Compound, Symmetry, Case, measured, Functional, Remark, Net magnetic moment [μB per atom]
CsMnVF6, "P312, no. 149", -, -, rev-vdW-DF2+U, -, 0.78
Mn2CoSn, "F-43m, no. 216", at 20 GPa, "Mn2CoSn (F-43m) at ambient pressure: saturation moment per atom 0.745 μB (polycrystal, 5 K, SQUID)", PBEsol+SOC, doubtful, 0.75
Hf2VS5Te, "P3m1, no. 156", -, -, rVV10, -, 0.13
V2SnS4Se2, P3m1, -, -, hybrid DFT (HSE06), -, 0.29
Mn2RuAuSb2, P-4m2, -, -, DFT (LDA), -, 1.17
FeIr4Ni4, "I4/mmm, no. 139", -, -, DFT-PBEsol, -, 0.40
InCrFCl2, P4/mmm, spins up-up-down, -, hybrid DFT (HSE06), -, 0.27
MgRhCo2C, "P4/mmm, no. 123", "+2.25% biaxial strain in the (001) plane, other dimensions held", -, DFT (r2SCAN), -, 0.47